Experimentally, V2O5 (Pmmn) has a volume of 12.80 Å³/atom (292 K, diffraction).
Task: estimate the r2SCAN result for B-V2O5 (space group C2/c, No. 15).
Answer: volume 10.2 Å³/atom